Simulation summary

Hf4AuMgAl6 (C2/m, #12) | GGA-PBE | density of states within about 0.4 eV of the Fermi level 0.569 states/eV per atom
WTaAl6 (C2/m, #12) | PET-OMAD-S (machine-learned potential) | shear modulus (Hill average) 73.79 GPa | Young's modulus (Hill average) 187.6 GPa
cubic PZO | GGA-PBE | bulk modulus 156 GPa; vs experiment: PbZrO3 (Pbam): bulk modulus = 102 GPa
Ru4Mn (R-3m), at 4.5 GPa | GGA-PBE | net moment 0.2 μB/atom
MgLaTl (P-62m, #189), +1.6% uniaxial strain along [11-20] | PET-OMAD-S (machine-learned potential) | energy relative to the unstrained cell 0.542 meV/atom | uniaxial stress, positive in tension 0.553 GPa
h-boron nitride (P6_3/mmc, #194), -1% biaxial strain in the (0001) plane | GW (G0W0@PBE) | calculated smallest direct gap 5.253 eV; vs experiment: BN (hexagonal (h-BN), P63/mmc): smallest direct gap = 6.4 eV (film, 300 K, photocurrent spectroscopy)
VSnS2Se2, sheet | GGA-PBEsol | net moment 0.1 μB/atom
tantalum diselenide, sheet, +2% biaxial strain in its plane | GGA-PBEsol | calculated band gap 0.0 eV